gamma-zinc chloride by PBEsol+D3(BJ) -> atomic volume 21 A^3/atom; vs lab value: ZnCl2 (P21/c): volume = 25.10 Å³/atom (diffraction)
In2 Rb1 Se4 Tl1 in No. 187, (10-10) biaxial strain, ε = +1% by DFT (PBEsol) -> lowest zone-center optical phonon frequency (negative if imaginary) 32.21 cm^-1